Ga2 In6 S3 Se5 in Pm, (001)-plane biaxial strain: -2.4% by PBE+D3(BJ) => electron effective mass 0.14 electron masses
ordered PbSi0.5Ge1.5 in P3m1 by PET-MAD-S 1.6 (machine-learned potential) (remark: without LO-TO splitting) => highest zone-center phonon 313 cm⁻¹
Mo5B2Si in I4/mcm by SevenNet-l3i5 (machine-learned potential) => formation energy -0.44 eV per atom
In1 La2 O6 Sc1 in Fm-3m, keeping the La2ScTiO6 lattice by rSCAN => calculated band gap 2.85 eV
M'-YTaO4, initial space group Pc by r²SCAN+rVV10 => energy relative to the P2/c structure 0.00 meV/atom
ordered In0.5Al0.5N in P3m1 by GGA-PBEsol => volume 12.9 Å³ per atom
Cu1 Nd2 O4 in I4/mmm by CHGNet 0.3.0 (machine-learned potential) => volume 13.9 Å³ per atom; vs experiment: volume = 13.53 Å³/atom (diffraction)
Al4Se3S in P3m1 by rev-vdW-DF2 => electron effective mass 0.79 electron masses
zabuyelite (Li2CO3), (100)-plane biaxial strain: -1.5% by GLLB-SC (remark: doubtful) => hole mass (harmonic mean over directions) 6.455 m_e
La4Y2O9 in R3, +1% biaxial strain in the (0001) plane by B3LYP+D3(BJ)-ATM => calculated smallest direct gap 5.933 eV
HfSnS3O in Cm by r²SCAN => electron effective mass 0.43 electron masses
Cr2 N5 Ti2 Zr1 in R3m by GGA-PBE => volume 9.8 Å³ per atom
ordered Sn0.875Si0.125 in P3m1, (10-10)-plane biaxial strain: +0.75% by r²SCAN => energy relative to the unstrained cell 1.156 meV/atom, mean in-plane stress, positive in tension 0.734 GPa
Fe1 Pd3 in C2/m by EAM (force field) => volume 14.0 Å³ per atom
Ba1 Hf1 O6 Sn1 Sr1 in Pmmm, +0.8% strain applied along the [010] axis by r²SCAN => energy relative to the unstrained cell 0.710 meV/atom, uniaxial stress, positive in tension 2.023 GPa
ordered Ta0.75Nb0.25C in Cmmm by DFT-LDA => density of states within about 0.2 eV of the Fermi level 0.332 states/eV per atom
Cu1 Zn1 Zr6 in Pm-3 by SevenNet-0 (machine-learned potential) => lowest optical phonon at the zone centre (negative if imaginary) 38.17 cm⁻¹
Ba2 O6 Ru1 Sn1 in Fm-3m by GGA-PBEsol => density 7.329 g/cm³, mean distance to the nearest neighbour 2.180 Å, lattice constant a 8.119 Å, mean distance from the Ba site to its 5 nearest neighbours 2.870 Å
Ru7Co in Pmmm by GGA-PBE => volume 13.5 Å³ per atom
VWS2Se2 in P-6m2 by PBE+D3(BJ) => density of states within about 0.2 eV of the Fermi level 0.241 states/eV per atom, spin polarisation near the Fermi level -6.80 %, largest spin moment on one atom 0.784 μB
Nb1 O4 V1 in Cmmm, -2% strain applied along the [100] axis by CHGNet 0.3.0 (machine-learned potential) => energy relative to the unstrained cell 4.154 meV/atom, uniaxial stress, positive in tension -5.860 GPa
ordered Sn0.5Ge0.5Se in Pmc2_1 by DFT-LDA => calculated smallest direct gap 0.807 eV
Ba8 Bi4 F1 N1 in C2/m by AM05 => formation energy -1.35 eV per atom
Mo1 Se3 Te1 W1 in P3m1, -1.5% strain applied along the [11-20] axis by GLLB-SC (remark: doubtful) => electron effective mass 0.54 electron masses